{"compound": "YSc2N3", "space_group": "P2/m", "method": "SevenNet-l3i5 (machine-learned potential)", "atomic volume [A^3/atom]": 12.7}
{"compound": "KTlCl2", "space_group": "P-3m1", "method": "PET-MAD-S 1.6 (machine-learned potential)", "arithmetic mean of the Voigt and Reuss shear moduli [GPa]": 9.69, "isotropic Young's modulus in the Voigt–Reuss–Hill (VRH) scheme [GPa]": 24.93, "elastic modulus C11 [GPa]": 28.26, "elastic modulus C12 [GPa]": 13.38, "elastic modulus C13 [GPa]": 14.14, "elastic modulus C33 [GPa]": 36.41}
{"compound": "Nb2Zr3Al", "space_group": "R32", "method": "GGA-PBEsol", "average DOS within approximately ±0.2 eV of the Fermi level [states/eV per atom]": 1.163}
{"compound": "TiTaSi", "space_group": "Pnma", "method": "GGA-PBEsol", "average DOS within approximately ±0.4 eV of the Fermi level [states/eV per atom]": 0.578}
{"compound": "monoclinic soda ash", "method": "PET-OMAD-S (machine-learned potential)", "atomic volume [A^3/atom]": 11.5, "lab value": "volume 11.56 Å³/atom (295 K, diffraction)"}
{"compound": "HfZr2Nb2N5", "space_group": "Cm", "system": "uniaxial strain ε = +3% along [010]", "method": "GGA-PBEsol", "atomic volume [A^3/atom]": 11.3}
{"compound": "Ba2ZrTiO6", "space_group": "Fm-3m", "system": "-0.8% (110) biaxial strain", "method": "GGA-PBEsol", "mass density [g/cm³]": 6.331, "mean nearest-neighbor separation [Å]": 2.158, "shortest O–X distance (X in the first shell) [Å]": 1.960, "maximum distance from O to its first-shell neighbors [Å]": 2.092, "out-of-plane strain normal to (110) [%]": 0.537}
{"compound": "YSc3Al2N6", "space_group": "C2", "system": "+2% (001) biaxial strain", "method": "GGA-PBEsol", "directionally averaged hole effective mass (harmonic mean) [m₀]": 0.399}
{"compound": "CsCl-type HfOs", "method": "PW91", "atomic volume [A^3/atom]": 17.3, "lab value": "volume 16.99 Å³/atom (diffraction)"}
{"compound": "La2MnGa3", "space_group": "P63/mmc", "method": "GGA-PBE", "unit-cell parameter a [Å]": 5.861, "c-axis lattice parameter [Å]": 8.694}
{"compound": "GeSi2N4", "space_group": "P21/m", "system": "biaxially strained by +1% in the (010) plane, cell otherwise fixed", "method": "GGA-PBEsol", "directionally averaged hole effective mass (harmonic mean) [m₀]": 1.198}
{"compound": "InBiS2", "space_group": "P-6m2", "method": "PET-MAD-S 1.6 (machine-learned potential)", "remark": "without LO-TO splitting", "highest phonon wavenumber at q = 0 (without LO–TO splitting) [cm^-1]": 287}
{"compound": "Ta2Mo2O11", "space_group": "R-3m", "system": "uniaxial strain ε = +1.5% along [11-20]", "method": "PBE+D3(BJ)", "E_strain [meV per atom]": 1.226, "axial stress under uniaxial loading (tensile positive) [GPa]": 1.732}
{"compound": "HfWTi2O8", "space_group": "Imm2", "system": "uniaxial ε_[010] = -2.4%, ε⊥ = 0", "method": "GGA-PBEsol", "remark": "doubtful: the average over energy may be far from the value at the Fermi level itself, and can even change the other way", "average DOS within approximately ±0.4 eV of the Fermi level [states/eV per atom]": 0.465, "spin polarisation in the vicinity of the Fermi level [%]": 27.87}
{"compound": "VSn3S4Se4", "space_group": "P-3m1", "method": "GGA-PBE", "remark": "doubtful: it includes the strain energy of another functional's geometry", "E_f [eV per atom]": -0.35}
{"compound": "V2WTiO8", "space_group": "Pm", "system": "on the lattice of Hf2WTiO8", "method": "LDA+U", "total magnetic moment per atom [μB/atom]": 0.30}
{"compound": "Zr5SiN8", "space_group": "F-43m", "method": "GGA-PBEsol", "remark": "doubtful", "static εr": 158.5}
{"compound": "Cd2Zn2S3Se", "space_group": "P3m1", "method": "r2SCAN+rVV10", "theoretical lowest direct bandgap [eV]": 1.307}
{"compound": "RuCo", "space_group": "R-3m", "system": "shear strain of +3.6% between the [11-20] and [1-100] directions", "method": "GGA-PBEsol", "remark": "not the ground state", "total magnetic moment per atom [μB/atom]": 0.44}
{"compound": "YRh2", "space_group": "Fd-3m", "system": "-2.25% (001) biaxial strain", "method": "GGA-PBEsol", "theoretical band gap [eV]": 0.00}
{"compound": "Cu6STe5", "space_group": "Pmm2", "system": "+1.5% (001) biaxial strain", "method": "PBE+D3(BJ)", "maximum distance from Cu to its first-shell neighbors [Å]": 2.692, "out-of-plane strain normal to (001) [%]": -2.367}
{"compound": "SnSi3C2Ge2", "space_group": "Pm", "method": "r²SCAN", "unit-cell parameter a [Å]": 5.099, "b lattice parameter [Å]": 3.594, "c-axis lattice parameter [Å]": 7.248, "mass density [g/cm³]": 4.654, "mean nearest-neighbor separation [Å]": 2.044, "conventional unit-cell parameter β [deg]": 90.75}
{"compound": "Pb2FeNbO6", "space_group": "P4/mmm", "system": "-1% (100) biaxial strain", "method": "GGA-PBE", "average DOS within approximately ±0.2 eV of the Fermi level [states/eV per atom]": 0.286, "spin polarisation in the vicinity of the Fermi level [%]": -44.33, "largest on-site spin moment [μB]": 3.392, "E_strain [meV per atom]": 2.283, "average in-plane normal stress (+ tensile, − compressive) [GPa]": -2.499, "lab value": "unstrained PbFe0.5Nb0.5O3 (alloy, rhombohedral perovskite, R3): ordered moment 0.8 μB (polycrystal, for Fe, 77 K, neutron diffraction)"}
{"compound": "alpha-quartz silicon dioxide", "system": "under 1.5 GPa", "method": "r²SCAN", "atomic volume [A^3/atom]": 12.2, "lab value": "SiO2 (P3221) at ambient pressure: volume 12.56 Å³/atom (298 K, diffraction)"}